vdW-DF-cx run on Ag₂O₂Pd (Immm) finished: lattice constant a = 2.982 Å, lattice constant b = 4.530 Å, lattice constant c = 9.895 Å; vs lab value: a = 3.008 Å (X-ray powder diffraction, on the paper's own axes)
r²SCAN run on rock-salt AgCl (Fm-3m) finished: cohesive energy = 2.73 eV per atom; vs lab value: cohesive energy 533.3 kJ/mol (enthalpy of atomisation at 298.15 K)
GGA-PBEsol run on melilite-type CdGe₂OS₆Sr₂ finished: formation energy = -1.3 eV/atom
PBE0 run on pyrochlore O₇Ti₂Yb₂ finished: elastic constant C33 = 382 GPa, elastic constant C44 = 106 GPa, elastic constant C66 = 106 GPa
r²SCAN run on CaO finished: isotropic Young's modulus = 199 GPa, isotropic Poisson's ratio = 0.215, elastic constant C11 = 231 GPa, elastic constant C12 = 59.5 GPa, elastic constant C13 = 59.5 GPa, elastic constant C33 = 231 GPa; vs lab value: Young's modulus 200 GPa (ceramic), Poisson's ratio 0.21 (lime), C11 224 GPa (lime, single crystal, 298 K), C12 57.7 GPa (lime, single crystal, 298 K)
GGA-PBE run on SiP2O7 (Pa-3) finished: highest phonon at Γ with LO-TO splitting = 1305 cm⁻¹
r2SCAN+rVV10 run on MgO (Fm-3m) finished: TO phonon at Γ = 406 cm⁻¹; vs lab value: zone-centre TO phonon 398.2 cm⁻¹
HSE06, corrected for spin-orbit coupling run on γ-AgI finished: calculated band gap = 2.2 eV; vs lab value: band gap 2.8 eV (zincblende)
PBE0 run on corundum-type Mg4Ta2O9 (P-3c1) finished: highest phonon at Γ with LO-TO splitting = 830 cm⁻¹
AM05 run on rock-salt BrK finished: TO phonon at Γ = 97.9 cm⁻¹; vs lab value: zone-centre TO phonon 117 cm⁻¹ (200 K)
r2SCAN+D4 run on dhcp La finished: elastic constant C33 = 47.1 GPa, elastic constant C44 = 11.6 GPa, elastic constant C66 = 11.4 GPa
BLYP run on szomolnokite (FeSO4·H2O) (C2/c) finished: formation energy = -1.1 eV/atom; vs lab value: formation enthalpy -1243.7 kJ/mol for FeSO4(H2O) (298 K)